Simulation summary

r²SCAN predicts that O(N) in rhombohedral Ba4N2F (#166) (1-in-8 replacement) has a DOS near EF (about ±0.4 eV) of 0.292 states/eV per atom.
HSE predicts that the (001) surface of monoclinic scandium bismuth oxide (ScBiO4) (#13) (film thickness 10.6 Å) has a VBM depth below vacuum of 8.01 eV.
SevenNet-l3i5 (machine-learned potential) predicts that hexagonal Cr-Mo-Ru compound CrMoRu6 (#187) has a G_VRH of 79.98 GPa, an E_VRH of 220.0 GPa, a highest zone-center phonon frequency of the computed cell of 229.4 cm^-1, a formation energy referenced to the P63/mmc phases of CrRu3 and MoRu3 of 3.631 meV atom⁻¹, a polycrystalline Poisson's ratio ν (Hill average) of 0.375 and a longitudinal sound velocity vl (polycrystalline) of 5.977 km s⁻¹.
HISS gives V(Pd)⁰ (site 2 of 2) in orthorhombic Pt-Pd-Cu compound PtPd4Cu3 (#51) (calculated in a cell of 32 atoms) a DOS near EF (about ±0.4 eV) of 0.418 states/eV per atom.
LDA gives Bi substituting for Ge in L12 Ni3Ge (Pm-3m) (1 in 8) (remark: doubtful: it includes the strain energy of another functional's geometry) an energy of substitution of 2.39 eV.
PET-OMat-S (machine-learned potential) gives orthorhombic ZnIn2Se2S2 (#35) a bulk modulus B of 37 GPa.
SevenNet-l3i5 (machine-learned potential) predicts that Cd substituting for Ag (site 1 of 4) in Ag5Al7 (Pm) (1 in 10) has an energy of substitution of 0.26 eV.
GGA-PBEsol predicts that Ga substituting for Si in Sc7Si2Te2 (Imm2) (1 in 6) has an energy of substitution of 0.53 eV.
r²SCAN gives Fe(P)⁰ (9-fold site) in hexagonal zirconium iron phosphide (ZrFe6P4) (#187) (calculated in a cell of 33 atoms) a DOS near EF (about ±0.4 eV) of 0.621 states/eV per atom.
GW (G0W0 from PBE) predicts that monoclinic ordered In0.6Al0.1Ga0.3P (#5) has a calculated electronic band gap of 1.64 eV.
GGA-PBEsol gives the (10-10) surface of Y2RhGa3 (P63/mmc) (14.2 Å film) a work function φ of 3.11 eV.
GGA-PBEsol gives V(Mg)⁰ (13-fold site) in rhombohedral Mg-Ag-Cu compound Mg4Ag2Cu (#166) (28 atoms per supercell, pure elements as reference) an E_f of 1.13 eV.
r2SCAN+rVV10 gives orthorhombic manganese ruthenium cobalt arsenide (Mn3Ru2CoAs3) (#38) a calculated electronic band gap of 0.00 eV.
LDA predicts that hexagonal Pt-Pd compound PtPd (#187) has a DOS near EF (about ±0.2 eV) of 2.067 states/eV per atom and a mean Fermi speed of 2.837 10⁵ m/s.
GAM gives orthorhombic Sr-Pt-Ga compound SrPtGa3 (#63) (remark: doubtful: it includes the strain energy of another functional's geometry) a formation energy from the elements of -0.45 eV atom⁻¹.
SOGGA gives tetragonal Ca-La compound Ca3La4 (#139) (remark: doubtful: it includes the strain energy of another functional's geometry) a formation energy from the elements of 0.06 eV atom⁻¹.
r2SCAN+SOC predicts that cubic zirconium tantalum nitride (Zr3TaN) (#221) has a V/N of 18.1 Å³ per atom.
HSE gives V(P)⁰ in orthorhombic CdSiAsP (#24) (32 atoms per supercell, pure elements as reference) (remark: doubtful: it includes the strain energy of another functional's geometry) an E_f of 3.10 eV.
r²SCAN predicts that Ta(Y) in AlB2-type yttrium diboride (1-in-8 replacement) has a reflectance at 589 nm of 35.26 %, a n at 589 nm of 2.995, an optical constant k at λ = 589 nm of 1.596, a n at 193 nm of 2.265 and an optical constant k at λ = 193 nm of 1.628.
WC predicts that the (11-20) surface of rhombohedral CsIBr2 (cesium dibromoiodide) (#166) (film thickness 6.4 Å) has a calculated direct band gap of 2.248 eV.
PET-OMAD-S (machine-learned potential) predicts that rock-salt zirconium mononitride has a V/N of 11.8 Å³ per atom. Experiment gives ZrN (Fm-3m) a volume of 11.99 Å³/atom (diffraction).
AM05 gives Ru(Si) in pyrite-type SiN2 (x_Ru = 6.25%) a net μ_spin per cell of 1.979 Bohr magnetons and a maximum local spin moment of 1.319 Bohr magnetons.
r2SCAN+SOC predicts that a monoclinic Sc-Fe-Bi compound Sc4FeBi(001) slab (#15) (film thickness 10.3 Å) has a surface energy σ of 1.35 J/m2.
HSE predicts that Cu2SiSe3 (Cc) has a V/N of 21.0 Å³ per atom.